DFT results

Co2ZrGe (Immm) by PET-OMat-S (machine-learned potential) → volume per atom 14 Å^3/atom
InCu2TlCl6 (R-3), at a pressure of 4 GPa by PBEsol → volume per atom 23 Å^3/atom
LiNaKAs (R3m) by OFR2 → volume per atom 27 Å^3/atom
RhYLiSb (F-43m) by PBEsol → volume per atom 18 Å^3/atom
Al5Si (Cmmm) by r2SCAN → volume per atom 16 Å^3/atom
NiLiHf (I4mm) by AM05 → volume per atom 15 Å^3/atom
L12 Pd3Ti (Pm-3m) by PBEsol → volume per atom 14 Å^3/atom; vs lab value: volume = 13.94 Å³/atom (diffraction)
NbZrSi2Sb2 (P4mm) by HSE06 → volume per atom 19 Å^3/atom
Ag3Sc2Ba (P4/mmm) by vdW-DF2 → volume per atom 25 Å^3/atom
YInTe2 (Amm2) by LDA → volume per atom 27 Å^3/atom
ZnK2RbCsSb2 (R3m) by PBEsol → volume per atom 45 Å^3/atom
Pt5V (Cmmm) by PBEsol → volume per atom 15 Å^3/atom
AgGaTe2O8 (C2/m) by r2SCAN50 → volume per atom 14 Å^3/atom
phosphorus (P-3m1) by r2SCAN+D3(BJ) → volume per atom 21 Å^3/atom; vs lab value: P (Cmce): volume = 19.03 Å³/atom (293 K, diffraction)
RuMn4Ta (F-43m), (111) biaxial strain, ε = -1% by BEEF-vdW → volume per atom 12 Å^3/atom
nickel disilicide (I4/mcm) by HISS → volume per atom 12 Å^3/atom; vs lab value: NiSi2 (Fm-3m): volume = 13.17 Å³/atom (diffraction)
ZrTl2Cl4IBr (Cm), (001) biaxial strain, ε = +1.5% by vdW-DF3-opt1 → volume per atom 30 Å^3/atom
ordered Hf1.5ZrTi0.5Sn (Fmmm) by HISS → volume per atom 21 Å^3/atom
ordered Si0.5Sn0.5 (I212121) by PET-OMAD-S (machine-learned potential) → volume per atom 27 Å^3/atom
HfPdCu4 (F-43m) by SCAN → volume per atom 13 Å^3/atom
GaAlN2 (R3m), +2% biaxial strain in the (10-10) plane by r2SCAN → volume per atom 11 Å^3/atom
MgZnS2 (R3m) by PET-OMAD-S+D3(BJ) (machine-learned potential) → volume per atom 20 Å^3/atom
Ti (P6/mmm), +2.4% uniaxial strain along [1-100] by LDA → volume per atom 16 Å^3/atom; vs lab value: unstrained Ti (P63/mmc): volume = 17.66 Å³/atom (diffraction)
rhombohedral BFO, -1% [0001] uniaxial strain by MACE-MPA-0 (machine-learned potential) → volume per atom 13 Å^3/atom; vs lab value: unstrained BiFeO3 (R3c): volume = 12.40 Å³/atom (10 K, diffraction)
GaAlAuAgSe4 (I-4) by r2SCAN+rVV10 → volume per atom 24 Å^3/atom
CdBa2C3N6 (C2/m) by PET-OMAD-S (machine-learned potential) → volume per atom 17 Å^3/atom
Mo4HfSc (F-43m), at a pressure of 5 GPa by HISS → volume per atom 17 Å^3/atom
Bi4Mg2SrBa2 (C2/m) by r2SCAN+rVV10 → volume per atom 35 Å^3/atom
ScPt2Zn (I4/mmm), -1.5% uniaxial strain along [100] by MACE-MPA-0 (machine-learned potential) → volume per atom 16 Å^3/atom
AuPt5 (P4/mmm) by MS1 → volume per atom 15 Å^3/atom
Rb2SeCl6 (Fm-3m) by r2SCAN → volume per atom 28 Å^3/atom; vs lab value: volume = 27.59 Å³/atom (diffraction)
pyrochlore Lu2Ti2O7 (Fd-3m), +1% uniaxial strain along [001] by r2SCAN+rVV10+SOC → volume per atom 11 Å^3/atom